First-principles data

[DFT (r2SCAN)] hexagonal nickel germanide (space group P6/mmm): average volume per atom = 13.9 Å³/atom [measured: NiGe (Pnma): volume 13.40 Å³/atom (diffraction)]
[DFT-PBEsol] cubic PtAu3Al8 (space group Pm-3m): calculated band gap = 0.00 eV
[r2SCAN+D3(BJ)-ATM] monoclinic strontium trisulfide (space group Pc): average high-frequency dielectric constant = 4.886, n_avg (long-wavelength limit, mean over directions) = 2.211
[DFT-PBEsol] tetragonal Cu5InGe (space group P4/mmm): N(E) within ~0.2 eV of EF = 0.333 states/eV per atom, Voigt–Reuss–Hill shear modulus = 35.57 GPa, Young's modulus (Voigt–Reuss–Hill average) = 97.53 GPa, elastic stiffness constant C11 = 168.6 GPa, elastic stiffness constant C12 = 91.30 GPa, elastic stiffness constant C13 = 114.7 GPa
[r2SCAN+D4] orthorhombic Ga2Al3As3Sb2 (space group Imm2): enthalpy of formation = -0.38 eV per atom
[DD-r2SCANH] GaAlSeS (space group P3m1): calculated smallest direct gap = 3.151 eV
[MACE-MPA-0+D3(BJ) (machine-learned potential)] monoclinic ScBi3Se4Te2 (space group Cm) (remark: without LO-TO splitting): highest Γ-point phonon frequency = 214 cm-1
[DFT (r2SCAN)] cubic YRu (space group Pm-3m): N(E) within ~0.2 eV of EF = 0.676 states/eV per atom, average Fermi velocity = 6.902 10⁵ m/s, isotropically averaged Drude plasma energy = 7.123 eV, product of resistivity and electron mean free path, averaged over directions = 7.888 10⁻¹⁶ Ω m²
[hybrid DFT (HSE06)] cubic TiNiCuAl (space group F-43m), at 4 gigapascals: lowest Γ-point phonon frequency excluding acoustic modes (imaginary reported as negative) = 140.4 cm-1
[DFT-PBEsol] B3 magnesium telluride: average volume per atom = 33.4 Å³/atom [measured: MgTe (P63mc): volume 32.42 Å³/atom (diffraction)]
[revTPSS] cubic SrCu2 (space group Fd-3m): enthalpy of formation = 0.16 eV per atom
[DFT (r2SCAN)] triclinic RbPCl3F (space group P1): θD from elastic constants = 126.0 K
[DFT-PBEsol] C15 LaNi2: lowest Γ-point phonon frequency excluding acoustic modes (imaginary reported as negative) = 104.2 cm-1
[PET-OMat-S (machine-learned potential)] cubic TiCu3 (space group Pm-3m): average volume per atom = 13.3 Å³/atom
[DFT (r2SCAN)] monoclinic Ta2VCN2 (space group Pm): bulk resistivity at room temperature = 32.5 μΩ cm
[r2SCAN+SOC] monoclinic MgScPt (space group P21/m): N(E) within ~0.4 eV of EF = 0.537 states/eV per atom
[DFT (r2SCAN)] rhombohedral NaGdSe2 (space group R-3m), (0001) biaxial strain, ε = -1.6%: average volume per atom = 25.6 Å³/atom
[DFT-PBEsol] cubic Al3GaN4 (space group P-43m): Voigt–Reuss–Hill shear modulus = 115.7 GPa, Young's modulus (Voigt–Reuss–Hill average) = 290.7 GPa, maximum zone-centre phonon frequency ω_max of the modelled cell = 702.6 cm-1, mixing energy relative to GaN and AlN in the F-43m structure = 0.704 meV atom⁻¹, Poisson's ratio from the Hill-averaged bulk and shear moduli = 0.256, empirically estimated Vickers hardness = 17.47 GPa
[HSE12] hexagonal Mn2Ge (space group P63/mmc): N(E) within ~0.2 eV of EF = 0.473 states/eV per atom, spin polarisation near the Fermi level = -41.21 %, maximum spin magnetic moment on a single atom = 4.451 Bohr magnetons
[DFT (LDA)] cubic In4BiSb3 (space group P-43m): mixing energy relative to InSb and InBi in the F-43m structure = 4.019 meV atom⁻¹, maximum zone-centre phonon frequency ω_max of the modelled cell = 176.8 cm-1
[HISS] Be2Ta (space group P6/mmm), on the lattice of Be2Zr: calculated band gap = 0.00 eV
[DFT (r2SCAN)] cubic RbKO (space group F-43m): median of the energy distribution of optical transitions = 7.234 eV
[DFT-PBEsol] rhombohedral Sc2In2AlN5 (space group R-3m): lowest Γ-point phonon frequency excluding acoustic modes (imaginary reported as negative) = 94.42 cm-1, average high-frequency dielectric constant = 8.898, n_avg (long-wavelength limit, mean over directions) = 2.983
[HSE12s] cubic VSi (space group P213) (remark: without LO-TO splitting): highest Γ-point phonon frequency = 484 cm-1
[DFT-PBEsol] monoclinic Ca2SnGeSe4 (space group P2/m): average electron effective mass = 0.20 m_0
[hybrid DFT (HSE06)] tetragonal LiYSe2 (space group I41/amd): enthalpy of formation = -1.91 eV per atom
[rev-vdW-DF2] tetragonal CaZr2Co2 (space group I4/mmm): average volume per atom = 19.6 Å³/atom
[DFT (r2SCAN)] orthorhombic Cs2NaInBr3Cl3 (space group Fmm2): average high-frequency dielectric constant = 2.928, n_avg (long-wavelength limit, mean over directions) = 1.711
[hybrid DFT (HSE06)] hexagonal SrPt2Ag3 (space group P6/mmm): N(E) within ~0.2 eV of EF = 0.217 states/eV per atom
[DFT-PBEsol] monoclinic NaHgTe (space group C2/m) (remark: doubtful): ε(0) = 14.7
[DFT-PBEsol] triclinic Sr2TlInBrCl5 (space group P1): ε(0) = 11.3
[rMS-RPBEl] hexagonal Zn3In (space group P63/mmc): N(E) within ~0.2 eV of EF = 0.329 states/eV per atom